Computed values

Within r2SCAN+D3(BJ), a nanosheet of ZrSe2 (zirconium diselenide) in P-6m2 (3 layers) (remark: doubtful) is found to have an electron affinity of 5.6 eV. In the lab, ZrSe2 (P-3m1) shows an electron affinity of 5.02 eV ((001) face, photoemission threshold minus known band gap).

The neutral Te vacancy (V_Te) in GaAg3Te4 in I-42m (32-atom cell, from the pure elements) was studied in DFT-LDA (remark: doubtful: it includes the strain energy of another functional's geometry), where its defect formation energy equals 1.3 eV.